## orthorhombic ordered Sn<sub>0.5</sub>Ge<sub>0.5</sub>O<sub>2</sub> in Cmmm
DFT-PBE results
remark: doubtful: it includes the strain energy of another functional's geometry
enthalpy of formation: -1.40 eV/atom

## rock-salt germanium carbide(001) slab, film thickness 6.5 Å
DFT-PBEsol results
surface energy: 0.96 J/m2

## monoclinic ScInAl<sub>4</sub>N<sub>6</sub> in Cm, Al-site Cd (Cd<sub>Al</sub>) (site 2 of 2), 25% Cd doping
DFT-PBEsol results
remark: doubtful: the moment doesn't fit the electron count, so bands are partly filled on this k-mesh
total spin magnetic moment of the cell: 0.585 μB
largest atomic spin magnetic moment: 0.108 μB

## cubic Fe (iron) in Fm-3m, (001) face, film thickness 3.6 Å
DFT-PBEsol results
N(E) within ~0.2 eV of E<sub>F</sub>: 0.893 states/eV per atom
spin polarization near the Fermi level: -41.03 %
largest atomic spin magnetic moment: 2.593 μB

## tetragonal LiBeAs in P4/nmm, neutral As vacancy (V<sub>As</sub>), supercell size: 48 atoms, reference: pure elements
MACE-MPA-0+D3(BJ) (machine-learned potential) results
defect formation enthalpy ΔH<sub>f</sub>: 2.87 eV

## tetragonal Tl<sub>3</sub>InS<sub>4</sub> in I422
DFT-r2SCAN results
mean atomic volume: 26.5 Å³/atom

## monoclinic ordered Hf<sub>0.5</sub>Zr<sub>0.5</sub>Se<sub>2</sub> in P2/c
r2SCAN+D3(BJ) results
average interlayer spacing: 6.184 Å

## tetragonal In<sub>2</sub>GaAlN<sub>4</sub> in I-4, Ga-site Ge (Ge<sub>Ga</sub>), substitution level 1/4
DFT-r2SCAN results
a-axis lattice constant: 4.760 Å
c: 9.258 Å
average distance from the impurity site to the 4 nearest atoms: 1.895 Å
relative change in mean atomic volume: 0.489 %

## GeSSe, sheet
DFT-PBEsol results
a-axis lattice constant: 3.479 Å
mean NN distance: 2.464 Å
distance between the outermost atomic planes: 2.904 Å
mean separation ⟨d⟩ between germanium and its 6 closest neighbors: 2.479 Å

## AgBP2S6 in C2, sheet, 3 layers
rVV10 results
energy of cleavage: 0.31 J/m2

## monoclinic Ge<sub>2</sub>SiN<sub>4</sub> in Cc, neutral Ge interstitial (Ge<sub>i</sub>), supercell size: 28 atoms, reference: pure elements
DFT-PBE results
remark: doubtful: it includes the strain energy of another functional's geometry
defect formation enthalpy ΔH<sub>f</sub>: 8.60 eV

## orthorhombic Ga<sub>3</sub>AsSb<sub>2</sub>(010) slab in Imm2, film thickness 6.3 Å
DFT-r2SCAN results
surface energy: 0.62 J/m2

## D023 zirconium trialuminide in I4/mmm
EAM (force field) results
mean atomic volume: 18.5 Å³/atom
lab value: volume = 17.26 Å³/atom (diffraction)

## rhombohedral ScInAl<sub>2</sub>O<sub>6</sub> in R3
DFT-PBEsol results
calculated bandgap: 3.28 eV

## cubic GaB<sub>3</sub>P<sub>4</sub> in P-43m
DFT-PBEsol results
empirical-model Hv: 16.75 GPa
v<sub>L</sub> (polycrystal): 9.101 km/s
S-wave velocity of the polycrystalline material: 5.661 km/s
θ<sub>D</sub> from elastic constants: 779.1 K

## Au5Sb in R32, Sn substituting for Sb, 1 in 4
SCAN results
remark: doubtful
N(E) within ~0.4 eV of E<sub>F</sub>: 0.280 states/eV per atom

## hexagonal Si<sub>2</sub>GeC in P6<sub>3</sub>mc, C-site B (B<sub>C</sub>), substitution level 1/8
DFT-PBE results
ΔE<sub>sub</sub>: -1.33 eV

## wurtzite zinc telluride(11-20) slab in P6<sub>3</sub>mc, film thickness 4.4 Å
DFT (LDA) results
electron affinity: 2.99 eV
lab value: ZnTe (F-43m): electron affinity = 3.5 eV (approximate value)

## monoclinic Li<sub>2</sub>VO<sub>3</sub>(010) slab in Cc, film thickness 4.2 Å
DFT-PBE results
largest atomic spin magnetic moment: 0.667 μB

## beta-sodium aluminate(010) slab, film thickness 3.5 Å
HSE06@PBE results
calculated bandgap: 4.19 eV

## tetragonal K<sub>2</sub>PtBr<sub>4</sub> (potassium tetrabromoplatinate(II)) in P4/mmm, neutral Pt-on-Br antisite defect (Pt<sub>Br</sub>), biaxially strained by +2.4% in the (001) plane (ordered-cell indices), supercell of 28 atoms
AM05 results
calculated largest eigenvalue gap in the neighborhood of the Fermi level: 1.075 eV
calculated occupied-unoccupied gap: 0.032 eV

## rhombohedral ordered AlP<sub>0.5</sub>Sb<sub>0.5</sub>(11-20) slab in R3m, film thickness 4.1 Å
DFT-HSE06 results
VBM depth below vacuum: 6.01 eV

## zinc-blende ZnSe in F-43m, (110) surface, 6.0 Å film
DFT-PBEsol results
surface energy: 0.45 J/m2
lab value: surface energy = 0.6 J/m² ((110) face, fracture energy, fracture experiments)

## orthorhombic Sc<sub>5</sub>InN<sub>6</sub> in Cmmm, N-site O (O<sub>N</sub>) (site 3 of 4), substitution level 1/12
DFT-PBEsol results
a-axis lattice constant: 4.499 Å
length of lattice vector b: 13.47 Å
c: 4.515 Å
average distance from the impurity site to the 6 nearest atoms: 2.299 Å
relative change in mean atomic volume: -0.371 %